Calculated properties

HSE06 run on Cl2 I2 K2 Mg1 in I4/mmm, tetragonal, S replacing Cl, 1/10 substitution finished: calculated maximum bandgap in the neighbourhood of the Fermi energy = 2.829 eV, calculated HOMO-LUMO energy gap ΔE_HL = 1.714 eV, net spin magnetization integrated over the cell = 1 μB, largest atomic spin magnetic moment = 0.607 μB
HSE06 run on NaLaTl2I6 in R3, Li substituting for Na, 1 in 4 finished: calculated maximum bandgap in the neighbourhood of the Fermi energy = 4.138 eV, calculated HOMO-LUMO energy gap ΔE_HL = 4.138 eV
HSE06 run on Ag2 Hg1 Se2 Sn1 Te2 in C2, monoclinic finished: calculated maximum bandgap in the neighbourhood of the Fermi energy = 0.402 eV, calculated HOMO-LUMO energy gap ΔE_HL = 0.402 eV
PBEsol run on Be2 Mg1 S3 in Cc, monoclinic, Se replacing S (next to 2 Be), 1/18 substitution finished: calculated maximum bandgap in the neighbourhood of the Fermi energy = 2.863 eV, calculated HOMO-LUMO energy gap ΔE_HL = 2.863 eV
PBEsol run on ordered CdSe0.125Te0.875 in Fmm2, orthorhombic, Sb replacing Te (site 1 of 3), dopant: Sb, 7.14% finished: calculated maximum bandgap in the neighbourhood of the Fermi energy = 0.430 eV, calculated HOMO-LUMO energy gap ΔE_HL = 0.000 eV
HISS run on NaCl-type cadmium sulfide finished: calculated maximum bandgap in the neighbourhood of the Fermi energy = 1.692 eV, calculated HOMO-LUMO energy gap ΔE_HL = 1.692 eV; vs observed: CdS (hexagonal, P63mc): band gap 2.42 eV
CAM-B3LYP run on S1 Se3 Sn1 Ti1 in P3m1, trigonal, neutral Se antisite on the S site (next to 3 Ti), periodic cell with 36 atoms finished: calculated maximum bandgap in the neighbourhood of the Fermi energy = 3.516 eV, calculated HOMO-LUMO energy gap ΔE_HL = 3.516 eV
DD-r²SCANH run on Be1 Ge2 N4 Zn1 in I-4, tetragonal, Sn replacing Ge (site 2 of 2), 1/10 substitution finished: calculated maximum bandgap in the neighbourhood of the Fermi energy = 4.090 eV, calculated HOMO-LUMO energy gap ΔE_HL = 4.090 eV
DD-RSH-CAM run on Cu2ZnGeS3Te in Cm, Ag substituting for Cu, 1 in 8 finished: calculated maximum bandgap in the neighbourhood of the Fermi energy = 1.322 eV, calculated HOMO-LUMO energy gap ΔE_HL = 1.322 eV
r²SCAN+SOC run on Cu1 N2 P1 in I-42d, tetragonal, vanadium replacing P, 1/10 substitution finished: calculated maximum bandgap in the neighbourhood of the Fermi energy = 1.063 eV, calculated HOMO-LUMO energy gap ΔE_HL = 1.063 eV
r²SCAN0 run on O9 S2 U1 in P-1, triclinic, N replacing O (site 1 of 9), 1/18 substitution (remark: doubtful) finished: calculated maximum bandgap in the neighbourhood of the Fermi energy = 3.978 eV
r²SCAN+rVV10 run on Hg2ZnTe3 in P3m1, Li substituting for Hg (site 1 of 2), 1 in 8 finished: calculated maximum bandgap in the neighbourhood of the Fermi energy = 0.471 eV, calculated HOMO-LUMO energy gap ΔE_HL = 0.000 eV
DD-r²SCANH run on chalcopyrite zinc tin phosphide, Te replacing Zn, dopant: Te, 25% finished: calculated maximum bandgap in the neighbourhood of the Fermi energy = 0.856 eV, calculated HOMO-LUMO energy gap ΔE_HL = 0.856 eV; vs observed: undoped ZnSnP2 (I-42d): band gap 1.66 eV
vdW-DF3-opt1 run on Y2Sc3InN6 in Pmmm, Cd substituting for In, 1 in 4 finished: calculated maximum bandgap in the neighbourhood of the Fermi energy = 0.444 eV, calculated HOMO-LUMO energy gap ΔE_HL = 0.000 eV
HSE06 run on Al1 In1 N3 Sc1 in P2/m, monoclinic, neutral N vacancy (next to 1 Al, 3 In and 2 Sc), periodic cell with 48 atoms finished: calculated maximum bandgap in the neighbourhood of the Fermi energy = 2.220 eV, calculated HOMO-LUMO energy gap ΔE_HL = 0.000 eV
DD-RSH-CAM run on K2 Mo1 O3 S1 in P-1, triclinic, Se replacing S, 1/4 substitution finished: calculated maximum bandgap in the neighbourhood of the Fermi energy = 5.684 eV, calculated HOMO-LUMO energy gap ΔE_HL = 5.684 eV
HISS+SOC run on Br6 Ca1 Cs1 In1 in P312, trigonal, Rb replacing Cs, 1/6 substitution finished: calculated maximum bandgap in the neighbourhood of the Fermi energy = 4.573 eV, calculated HOMO-LUMO energy gap ΔE_HL = 4.573 eV
HSE06 run on fergusonite lanthanum niobate in C2/c, monoclinic, Al replacing Nb, 1/4 substitution finished: calculated maximum bandgap in the neighbourhood of the Fermi energy = 3.276 eV, calculated HOMO-LUMO energy gap ΔE_HL = 1.944 eV, net spin magnetization integrated over the cell = 2 μB, largest atomic spin magnetic moment = 0.759 μB; vs observed: undoped LaNbO4 (monoclinic fergusonite, C2/c): band gap 4.35 eV (powder, UV-vis diffuse reflectance)
HSE06 run on Mg5VO6 in C2/m, N substituting for O (site 2 of 2), 1 in 18 finished: calculated maximum bandgap in the neighbourhood of the Fermi energy = 2.073 eV, calculated HOMO-LUMO energy gap ΔE_HL = 2.073 eV, net spin magnetization integrated over the cell = 8 μB, largest atomic spin magnetic moment = 2.383 μB
r2SCAN run on Ba1 La1 N1 O1 in R3m, rhombohedral finished: calculated maximum bandgap in the neighbourhood of the Fermi energy = 1.239 eV, calculated HOMO-LUMO energy gap ΔE_HL = 1.239 eV
HSE06 run on CBTSe in Ama2, orthorhombic, Ga replacing Sn, 1/4 substitution finished: calculated maximum bandgap in the neighbourhood of the Fermi energy = 1.550 eV; vs observed: undoped BaCu2SnSe4 (Ama2): optical gap 1.72 eV (roughly, at an unstated temperature)
HSE06 run on Mg1 Te4 Y2 in I41/amd, tetragonal finished: calculated maximum bandgap in the neighbourhood of the Fermi energy = 1.273 eV, calculated HOMO-LUMO energy gap ΔE_HL = 1.273 eV
AM05 run on SrHfO3 in Pnma, Ba substituting for Sr, 1 in 8 finished: calculated maximum bandgap in the neighbourhood of the Fermi energy = 4.001 eV, calculated HOMO-LUMO energy gap ΔE_HL = 4.001 eV; vs observed: SrHfO3 (Pnma): band gap 6.1 eV (film, spectroscopic ellipsometry)
HSE06 run on defect stannite zinc gallium selenide in I-42m, tetragonal, Ge replacing Ga, 1/10 substitution finished: calculated maximum bandgap in the neighbourhood of the Fermi energy = 1.064 eV, calculated HOMO-LUMO energy gap ΔE_HL = 0.330 eV, net spin magnetization integrated over the cell = 1 μB, largest atomic spin magnetic moment = 0.146 μB; vs observed: undoped ZnGa2Se4 (defective stannite, I-42m): band gap 2.32 eV (single crystal, 298 K, optical absorption)